{"formula": "SrCuOS", "sg": "Pmmm", "case": "in the CaCuOS lattice", "xc": "GGA-PBE", "⟨vF⟩ [10⁵ m/s]": 5.660}
{"formula": "TeSe5", "sg": "C2", "case": "at 4.5 GPa", "xc": "GGA-PBE", "remark": "without LO-TO splitting", "maximum zone-center phonon frequency (no LO-TO splitting) [cm^-1]": 205}
{"formula": "Ga4AlAs5", "sg": "I-4", "xc": "GGA-PBE", "harmonic average of the effective mass of holes over crystal directions [m_0]": 0.079}
{"formula": "GaAl3O6", "sg": "R-3", "case": "+1% (0001) biaxial strain", "xc": "GGA-PBEsol", "low-frequency dielectric constant": 10}
{"formula": "brookite TiO2", "sg": "Pbca", "case": "(001) biaxial strain, ε∥ = +1%, ε⊥ = 0", "xc": "GFN1-xTB (tight binding)", "computed bandgap [eV]": 2.1, "observed": "unstrained TiO2 (brookite, Pbca): band gap = 3.0 eV"}
{"formula": "VSnS4", "sg": "P-3m1", "xc": "rev-vdW-DF2", "net spin moment [μ_B/atom]": 0.2}
{"formula": "WP2", "sg": "P63/mmc", "xc": "PBEsol+SOC", "volume per atom [Å³/atom]": 16, "observed": "WP2 (Cmc21): volume = 14.64 Å³/atom (diffraction)"}
{"formula": "10H-SiC", "sg": "P3m1", "xc": "PBE0@PBE", "computed bandgap [eV]": 3.6, "observed": "SiC (hexagonal, P63mc): band gap = 3.0 eV (293 K)"}
{"formula": "ZrSnSe4", "case": "sheet, +0.5% uniaxial strain in its plane, at right angles to a shortest lattice vector", "xc": "GGA-PBEsol", "density of states within about 0.2 eV of the Fermi energy [states/eV per atom]": 0.200, "E_strain [meV per atom]": 0.113, "uniaxial stress (tension positive) [N/m]": 0.254}
{"formula": "ZrTiSi2O8", "sg": "P321", "case": "P321 order with 0% unlike pairs", "xc": "MACE-MPA-0 (machine-learned potential)", "volume per atom [Å³/atom]": 20}
{"formula": "Al2PAs", "sg": "Cm", "xc": "vdW-DF", "remark": "doubtful", "conduction-band effective mass [m_0]": 0.34}
{"formula": "CrNi3", "sg": "R-3m", "case": "-1.2% (0001) biaxial strain", "xc": "PET-OMat-S (machine-learned potential)", "E_strain [meV per atom]": 4.528, "mean biaxial stress (tension positive) [GPa]": -5.808}
{"formula": "PtSSe", "sg": "C2/m", "case": "+3% (010) biaxial strain", "xc": "PBE+D3(BJ)", "volume per atom [Å³/atom]": 20}
{"formula": "Nb2SeTe3", "sg": "P3m1", "xc": "r²SCAN+D3(BJ)", "heat of formation [eV/atom]": -0.6}
{"formula": "W3TaS8", "sg": "P-6m2", "xc": "GFN1-xTB (tight binding)", "density of states within about 0.4 eV of the Fermi energy [states/eV per atom]": 0.242}
{"formula": "Pb2HfZrO6", "sg": "Pmm2", "xc": "MACE-MPA-0 (machine-learned potential)", "heat of formation [eV/atom]": -2.7}
{"formula": "Mg2InVO6", "sg": "Cc", "xc": "WC", "remark": "doubtful: it includes the strain energy of another functional's geometry", "heat of formation [eV/atom]": -2.3}
{"formula": "Sb2Te3", "case": "two-dimensional crystal", "xc": "GGA-PBE", "electron affinity χ [eV]": 4.3}
{"formula": "Na4SnS4", "sg": "P-421c", "xc": "PET-OMAD-S (machine-learned potential)", "volume per atom [Å³/atom]": 23}
{"formula": "Ge7S3Se4", "sg": "R3m", "case": "R3m order with 29% unlike pairs", "xc": "GGA-PBE", "volume per atom [Å³/atom]": 23}
{"formula": "YSc4InN6", "sg": "Cm", "xc": "LAK", "harmonic average of the effective mass of holes over crystal directions [m_0]": 0.434}
{"formula": "Ti4TaNb2Al9", "sg": "Pmmm", "case": "+2% biaxial strain in the (010) plane", "xc": "DFT-LDA", "d_max from Ti to its first coordination shell [Å]": 2.858, "strain perpendicular to the (010) plane [%]": -1.066}
{"formula": "TiVGeSi3", "sg": "C2", "case": "-1.2% uniaxial deformation along [100]", "xc": "SevenNet-l3i5 (machine-learned potential)", "volume per atom [Å³/atom]": 14}
{"formula": "Ag3AuCu2Sn2", "sg": "Amm2", "case": "at 15 GPa", "xc": "PBE+D3", "density of states within about 0.2 eV of the Fermi energy [states/eV per atom]": 0.249}